Simulation summary

compound  space group  system  lab value  functional  remark  cell volume per atom [Å^3/atom]
TaMnCoAl intermetallic  F-43m  +2.4% (110) biaxial strain  -  r²SCAN  -  13.2
ZrW2MoSi4 (zirconium tungsten molybdenum silicide)  C2/m  -  -  MACE-MPA-0 (machine-learned potential)  doubtful: it relaxed to a cell whose proportions differ from the given one's by over 8%  15.6
Cs2TlPO4  Imm2  -  -  WC  -  20.9
LiIn3P2Te2  P-4m2  -  -  DFT-LDA  -  27.8
C6N12O16  P21/c  at p = 3 GPa  C6N12O16 (P21/c) at ambient pressure: volume = 12.14 Å³/atom (298 K, diffraction)  r2SCAN+D3(BJ)  -  10.3
In4NAs3  P3m1  -  -  GFN1-xTB (tight binding)  -  24.8
Co2RuNi2Al5 intermetallic  P4mm  -  -  N12  -  11.8
HfScCu2Si2 (hafnium scandium copper silicide)  P21/m  -  -  PET-OMAD-S (machine-learned potential)  -  15.0
Co4PtRh3 intermetallic  R3m  at p = 2.5 GPa  -  MACE-MPA-0 (machine-learned potential)  -  13.0
La4Ni3PdO10 (lanthanum nickel palladium oxide)  P-1  -  -  r²SCAN  -  13.0
PuIn2 intermetallic  Cmmm  +0.75% (100) biaxial strain  -  PET-OMat-S (machine-learned potential)  not the ground state  25.8
Y3CuSe6 (yttrium copper selenide)  P-1  +3% [001] uniaxial strain  -  r2SCAN+SOC  -  25.6
Ag8Ge (silver germanide)  I4/mmm  -  -  PET-MAD-S 1.6 (machine-learned potential)  -  17.5
carbon dioxide-III  -  -  CO2 (Pa-3): volume = 14.82 Å³/atom (150 K, diffraction)  r2SCAN+D4  -  14.0
C10H10Cl2HgN6O2  P-1  -  volume = 11.54 Å³/atom (298 K, diffraction)  r2SCAN+D3(BJ)  -  10.9
Nb2Co4AlGa intermetallic  I-4m2  -  -  PET-OMat-S (machine-learned potential)  -  13.1
InGa3Sb2As2  P3m1  -  -  r2SCAN+D3(BJ)  -  26.8
Pb2CoNbO6 (lead cobalt niobium oxide)  Fm-3m  -  -  r²SCAN  -  12.0
Ru3Ga2B2 (ruthenium gallium boride)  Cmmm  -  -  HSE  -  11.2
LaIrSi (lanthanum iridium silicide)  P213  at p = 1 GPa  LaIrSi (P213) at ambient pressure: volume = 21.47 Å³/atom (diffraction)  PET-OMat-S (machine-learned potential)  -  22.0
C16H11BrO  P21/c  -  volume = 10.64 Å³/atom (153 K, diffraction)  r2SCAN+D3(BJ)  doubtful: the cell isn't fully relaxed  10.3
TiMo2S8 (titanium molybdenum sulfide)  C2/m  -  -  GFN1-xTB (tight binding)  -  19.8
RuIr4Ni5 intermetallic  P3m1  -  -  PET-OMat-S (machine-learned potential)  -  12.9
WTi5Al2 intermetallic  P-4m2  -  -  HSE  doubtful  16.5
PbGeTe6  P4/mmm  +0.8% (110) biaxial strain  -  GGA-PBEsol  -  30.5
K2InH5 (potassium indium hydride)  P4/mmm  -  -  HSE  -  18.0
BeCu2GeTe4  I-4  -  -  PET-OMAD-S+D3(BJ) (machine-learned potential)  -  24.2
V11Ni intermetallic  Immm  -  -  r²SCAN  -  12.9
In3Al2N2As3  R3m  -1.2% (0001) biaxial strain  -  r²SCAN  -  20.3
KFeSe2 (potassium iron selenide)  C2/c  -0.75% (001) biaxial strain  -  r²SCAN  -  27.7
SrIn2SnO6 (strontium indium tin oxide)  R-3  +0.5% (0001) biaxial strain  -  SevenNet-l3i5 (machine-learned potential)  -  16.3
Ti2PSb  P63/mmc  +2% [11-20] uniaxial strain  -  LDA+SOC  -  17.2